formula  space group  method  volume [Å³ per atom]  observed
hexagonal barium monoferrite (BaFe<sub>2</sub>O<sub>4</sub>)  P6<sub>3</sub>  r2SCAN meta-GGA  15.9  BaFe2O4 (Cmc21): volume 15.40 Å³/atom (diffraction)
Sc2OsPb  P4/mmm  r2SCAN meta-GGA  20.8  -
tetragonal SrCdF<sub>4</sub>  I4<sub>1</sub>/a  r2SCAN meta-GGA  14.6  -
fresnoite (Ba<sub>2</sub>TiSi<sub>2</sub>O<sub>8</sub>)  -  r²SCAN+U  14.7  volume 14.57 Å³/atom (diffraction)
Li3PS4  Pmn21  r²SCAN+rVV10  19.4  -
cubic strontium zirconium trioxide  Pm-3m  PBE0  14.2  SrZrO3 (Pnma): volume 13.79 Å³/atom (diffraction)
tetragonal AgZn<sub>2</sub>GaSe<sub>4</sub>  I-4  r²SCANh  23.7  -
BaYAgSe3  Cmcm  r²SCAN+rVV10  26.7  volume 26.36 Å³/atom (diffraction)
rhombohedral ordered ZnTe<sub>0.5</sub>Se<sub>0.5</sub>  R3m  HSE06+D3  24.8  -
hexagonal Fe<sub>6</sub>Ge<sub>2</sub>B  P-62m  r2SCAN meta-GGA  11.4  -
HfPd5Ge  P4/mmm  r2SCAN meta-GGA  16.0  -
alpha-cobaltous sulfate  -  r2SCAN meta-GGA  11.1  CoSO4 (Pnma): volume 11.45 Å³/atom (diffraction)